DFT results

formula & space group & case & theory & remark & result & lab value \\
\hline
GaNiTlF$_6$ & P312 & neutral Ni interstitial ($\mathrm{Ni_{i}}$), 27-atom cell, from the pure elements & DFT (r2SCAN) & - & E$_{form}$ 3.15 eV & - \\
Zn$_3$Cd$_3$Te$_3$SSe$_2$ & Cm & - & hybrid DFT (HSE06) & - & average nearest-neighbor distance around S (CN = 4) 2.476 Å; average nearest-neighbor distance around Te (CN = 4) 2.728 Å & - \\
Ti2TaSn & P4/mmm & neutral Ta-on-Ti antisite, 32-atom cell, from the pure elements & LAK & doubtful: it includes the strain energy of another functional's geometry & E$_{form}$ 0.35 eV & - \\
ZnSnBaSb$_2$ & Cc & Se-for-Sb substitution ($\mathrm{Se_{Sb}}$) (8-fold site), 1 in 12 & MACE-MPA-0 (machine-learned potential) & - & ΔE$_{sub}$ -0.88 eV & - \\
Ni$_3$RuCu$_3$Mo & Pmm2 & - & DFT-PBEsol & - & volume per atom 11.8 Å³/atom & - \\
CuIn2AsS2 & I-4m2 & (100) surface, 10.2 Å film & r2SCAN+D3(BJ) & - & surface formation energy 0.70 J m⁻² & - \\
RbCl$_2$F & P4/mmm & neutral Cl vacancy ($\mathrm{V_{Cl}}$), 32-atom cell, from the pure elements & DFT-PBEsol & - & E$_{form}$ 1.26 eV & - \\
GeSiN$_2$O & Cc & - & hybrid DFT (HSE06) & - & theoretical maximum gap around the Fermi energy 5.571 eV; theoretical occupied-unoccupied gap 5.571 eV & - \\
HgTl$_2$SiSe$_4$ & I$\bar{4}$2m & (1 0 0) surface, 11.9 Å film & hybrid DFT (HSE06) & - & electron affinity 4.22 eV & - \\
L12 PdCo$_3$ & - & (1 1 1) surface, 4.1 Å film & PBEsol+DMFT & - & largest local d moment surviving at long times in the paramagnet 1.595 Bohr magnetons; maximum short-time (τ = 0) d-shell moment 1.871 Bohr magnetons; ratio of the quasiparticle effective mass to the band mass 5.471 & - \\
NaScP2O7 & C2 & - & hybrid DFT (HSE06) & - & average nearest-neighbor distance around P (CN = 4) 1.535 Å & - \\
Pt$_2$Mo & Immm & - & HSEsol+SOC & - & theoretical energy band gap 0.00 eV & - \\
Ag$_5$Se$_4$ & I4/m & Cu-for-Ag substitution ($\mathrm{Cu_{Ag}}$) (6-fold site), 1 in 15 & optPBE-vdW & doubtful: it includes the strain energy of another functional's geometry & ΔE$_{sub}$ -0.19 eV & - \\
Mg$_2$BaO$_3$ & Immm & (1 0 0) surface, 5.3 Å film & hybrid DFT (HSE06) & - & E$_{vac}$ − E$_{VBM}$ 4.93 eV & - \\
Au2ZnGa2 & P-3m1 & (0001) surface, 10.5 Å film & TASK & - & density of states within about 0.2 eV of the Fermi energy 0.260 states/eV per atom & - \\
Zn$_3$Cd$_2$Mg$_3$O$_8$ & Cm & neutral Zn vacancy ($\mathrm{V_{Zn}}$) (site 2 of 3), 32-atom cell & RS-DDH & - & theoretical maximum gap around the Fermi energy 1.551 eV; theoretical occupied-unoccupied gap 0.866 eV; M$_{tot}$ per cell 2 Bohr magnetons; maximum local spin moment 0.476 Bohr magnetons & - \\
NbZnGa & P4/nmm & - & WC & doubtful: it includes the strain energy of another functional's geometry & ΔH$_f$ -0.22 eV per atom & - \\
ZrHf$_2$S$_4$Se$_2$ & C2 & - & r2SCAN+D3(BJ) & - & ΔH$_f$ -1.78 eV per atom & - \\
AgBa$_2$O$_4$ & I4/mmm & (0 0 1) surface, 12.9 Å film & hybrid DFT (HSE06) & - & density of states within about 0.2 eV of the Fermi energy 0.067 states/eV per atom & - \\
gadolinium fluorosulfide & P4/nmm & As-for-S substitution ($\mathrm{As_{S}}$), 1 in 8 & hybrid DFT (HSE06) & doubtful & theoretical maximum gap around the Fermi energy 0.735 eV & undoped GdSF (P4/nmm): band gap 2.53 eV (optical absorption edge) \\
Sn$_5$SSe$_4$ & I4/mmm & (1 0 0) surface, 6.3 Å film & CHGNet 0.3.0 (machine-learned potential) & - & surface formation energy 0.16 J m⁻² & - \\
NaCr3O8 & C2/m & N substituting for O (site 3 of 3), 1 in 24 & DFT (LDA) & - & M$_{tot}$ per cell 8 Bohr magnetons; maximum local spin moment 2.642 Bohr magnetons & - \\
NbZrSb & Pnma & - & MACE-MPA-0 (machine-learned potential) & - & ΔH$_f$ -0.51 eV per atom & - \\
AlB2-type ScB2 & P6/mmm & Sb substituting for Sc, 1 in 8 & r2SCAN+SOC & - & ΔE$_{sub}$ 5.72 eV & - \\
IrCo$_5$V$_5$Ti & Cm & - & PET-OMat-S (machine-learned potential) & - & bulk modulus B$_0$ 186 GPa & - \\
MnGeS$_4$ & C2/m & - & rVV10 & - & density of states within about 0.2 eV of the Fermi energy 0.242 states/eV per atom; spin polarisation near the Fermi level -4.29 %; VRH shear modulus G 24.30 GPa; Young's modulus (Voigt–Reuss–Hill average) 61.85 GPa; maximum local spin moment 2.697 Bohr magnetons; ν$_H$ 0.273 & - \\
Hg2SiTe4 & I-4 & Zn substituting for Hg (site 2 of 2), 1 in 10 & DD-r2SCANH & - & theoretical maximum gap around the Fermi energy 1.335 eV; theoretical occupied-unoccupied gap 1.335 eV & - \\
Ba2TiFeO6 & Fm-3m & neutral Ti vacancy, 40-atom cell & DFT (r2SCAN) & - & average outward displacement of the defect's nearest neighbors 0.238 Å; largest displacement of a host atom 0.238 Å & - \\
La$_4$SbSe$_2$S & Imma & (1 1 0) surface, 6.1 Å film & DFT (LDA) & - & density of states within about 0.2 eV of the Fermi energy 0.441 states/eV per atom & - \\
Mg$_{12}$CSe$_{11}$ & Cc & middle pair & r2SCAN0 & doubtful: it includes the strain energy of another functional's geometry & pair interaction energy E$_{int}$ (negative values indicate attraction) -1.554 eV & - \\
Al$_4$Co$_3$ & R3m & (11$\bar{2}$0) surface, 5.4 Å film & DFT-PBEsol & - & net spin moment 0.49 μ_B/atom & - \\
Rh$_7$V$_3$ & C2/m & (1 1 0) surface, 14.5 Å film & vdW-DF3-opt2 & doubtful: it includes the strain energy of another functional's geometry & surface formation energy 2.92 J m⁻² & - \\